First-principles data

Compound & Space group & Case & measured & Theory & Remark & Result \\
\hline
rhombohedral BeZnSeTe & No. 160 & - & - & MACE-MPA-0 (machine-learned potential) & - & formation energy per atom -0.58 eV per atom \\
Sr3SnTi2O9 & P4/mmm & - & - & PBE & - & formation energy per atom -2.80 eV per atom \\
3R-molybdenum(IV) selenide & - & - & MoSe2 (monolayer, P63/mmc): highest zone-centre phonon 355.1 cm⁻¹ (monolayer, 4 K, near-resonant Raman) & GFN1-xTB (tight binding) & doubtful: it relaxed to a cell whose proportions differ from the given one's by over 8%; without LO-TO splitting & top zone-centre optical mode 290 cm⁻¹ \\
cubic SnZrO$_{3}$ & No. 221 & pressure: 5 GPa & - & r2SCAN & - & polycrystalline Poisson's ratio ν (Hill average) 0.308; longitudinal acoustic velocity (polycrystalline average) 7.016 km/s; S-wave velocity of the polycrystalline material 3.697 km/s; θ$_{D}$^el 512.1 K \\
cubic dicesium tin hexaiodide (Cs$_{2}$SnI$_{6}$) & No. 225 & under uniaxial strain of -0.75% in the [111] direction & - & HSE06@PBE & - & calculated E$_{g}$ 0.95 eV \\
HfGeO4 & P-421m & - & HfGeO4 (I41/a): bulk modulus 242 GPa (high-pressure angle-dispersive powder X-ray diffraction) & r2SCAN & - & bulk elastic modulus 235 GPa \\
monoclinic RuNiSi$_{2}$ & No. 4 & under uniaxial strain of -2% in the [001] direction & - & PBEsol & - & volume 11.9 Å3/atom \\
orthorhombic NbNH & No. 31 & - & - & PBEsol & - & DOS within ~0.2 eV of E$_{F}$ 0.699 states/eV per atom \\
orthorhombic Hf$_{2}$ZrSnO$_{8}$ & No. 25 & - & - & PBE & doubtful & hole effective mass (harmonic mean over directions) 1.494 mₑ \\
Ag2PbO2 & C2/c & -4.5% biaxial strain in the (001) plane, other dimensions held & - & PBE & doubtful & hole effective mass (harmonic mean over directions) 1.003 mₑ \\
orthorhombic Sc$_{2}$InN$_{3}$ & No. 71 & under uniaxial strain of -3% in the [010] direction & - & PBEsol & doubtful: it includes the strain energy of another functional's geometry & strain energy E$_{s}$ 2.369 meV/atom \\
tetragonal Bi$_{2}$RuFeO$_{6}$ & No. 123 & pressure: 8 GPa & - & HSEsol & - & calculated E$_{g}$ 0.00 eV \\
tetragonal Mn$_{2}$OSe & No. 115 & (001)-plane biaxial strain: +1% & - & PBEsol & - & out-of-plane strain normal to (001) -1.526 % \\
trigonal InGa$_{4}$AlN$_{6}$ & No. 156 & under uniaxial strain of -2% in the [0001] direction & - & PET-MAD-S 1.6 (machine-learned potential) & - & strain energy E$_{s}$ 4.887 meV/atom; applied uniaxial stress (σ > 0 for tension) -6.575 GPa \\
tetragonal LuYSc$_{2}$O$_{6}$ & No. 123 & - & - & SevenNet-0 (machine-learned potential) & - & volume 12.9 Å3/atom \\
rock-salt ZnTe & Fm-3m & - & ZnTe (F-43m): volume 28.22 Å³/atom (diffraction) & LDA & - & volume 22.1 Å3/atom \\
Ba6SiGeO10 & I-42m & +1% biaxial strain in the (110) plane & - & r2SCAN & - & cell length a 7.310 Å; c 11.57 Å; ρ$_{calc}$ 5.826 g/cc; average distance from each atom to its closest neighbor 2.140 Å; d$_{min}$(Si–first shell) 1.649 Å; longest Si bond length in the first coordination shell 1.650 Å \\
orthorhombic KBiHf$_{2}$O$_{6}$ & No. 38 & - & - & GW (G0W0 from PBEsol) & - & calculated minimum direct energy gap 5.334 eV \\
FeO & P42/mmc & - & - & PBE & not the ground state; doubtful & magnetic moment per atom 1.08 μB/atom \\
triclinic CdAl$_{2}$Se$_{2}$Te$_{2}$ & No. 1 & - & - & PET-OMAD-S (machine-learned potential) & - & Hill shear modulus 18.45 GPa; E$_{Hill}$ 46.88 GPa; frequency of the highest optical mode at Γ in the computed cell 373.0 cm⁻¹; E − E(C2 order, 67% unlike pairs) 34.34 meV/atom \\
In5GaAs2P4 & P1 & -3% uniaxial strain along [010], other dimensions held & - & PBEsol & - & average distance from each atom to its closest neighbor 2.455 Å; d$_{min}$(P–first shell) 2.338 Å; longest P bond length in the first coordination shell 2.543 Å \\
orthorhombic Sr$_{2}$HfTiO$_{6}$ & No. 38 & - & - & LDA & doubtful & hole effective mass (harmonic mean over directions) 1.341 mₑ \\
orthorhombic BaAg$_{2}$ZrTe$_{4}$ & No. 35 & under uniaxial strain of +2% in the [100] direction & - & PBE & - & cell length a 8.995 Å; b lattice parameter 10.61 Å; c 5.993 Å; ρ$_{calc}$ 5.545 g/cc; average distance from each atom to its closest neighbor 2.851 Å; d$_{min}$(Zr–first shell) 2.731 Å \\
K2SnGeCl6 & P4/mmm & at 8 GPa & - & PBEsol & - & volume 24.8 Å3/atom \\
fluorite-type PtSn2 & Fm-3m & - & volume 22.19 Å³/atom (diffraction) & WC & - & volume 22.7 Å3/atom \\
SiTi & I-4m2 & - & - & r2SCAN & - & DOS within ~0.2 eV of E$_{F}$ 0.352 states/eV per atom; average band velocity magnitude at E$_{F}$ 4.132 10⁵ m/s \\
rhombohedral RuFeSi$_{4}$ & No. 166 & - & - & PBEsol & - & ρ$_{calc}$ 5.454 g/cc; average distance from each atom to its closest neighbor 2.317 Å; cell length a 3.691 Å; c 20.84 Å; average distance from the Fe site to its 8 nearest neighbors 2.305 Å \\
rutile tin(IV) oxide & No. 136 & - & band gap 3.5 eV (n-type electrode) & HSE06@PBE & - & calculated minimum direct energy gap 2.752 eV \\
monoclinic Ti$_{3}$MoN$_{2}$ & No. 7 & - & - & PBEsol & - & formation energy per atom -1.24 eV per atom \\
Hf5Ge3 & P63/mcm & - & - & PBEsol & - & formation energy per atom -0.75 eV per atom \\
monoclinic PtPdSe$_{2}$S$_{2}$ & No. 14 & (001)-plane biaxial strain: +1.6% & - & HSE06 & - & calculated E$_{g}$ 1.24 eV \\
tetragonal barium hydride iodide (BaHI) & No. 129 & - & - & PBE & - & average high-frequency dielectric constant 4.854; long-wavelength refractive index n$_{∞}$ averaged over polarisation directions 2.203; n$_{e}$ − n$_{o}$ 0.009 \\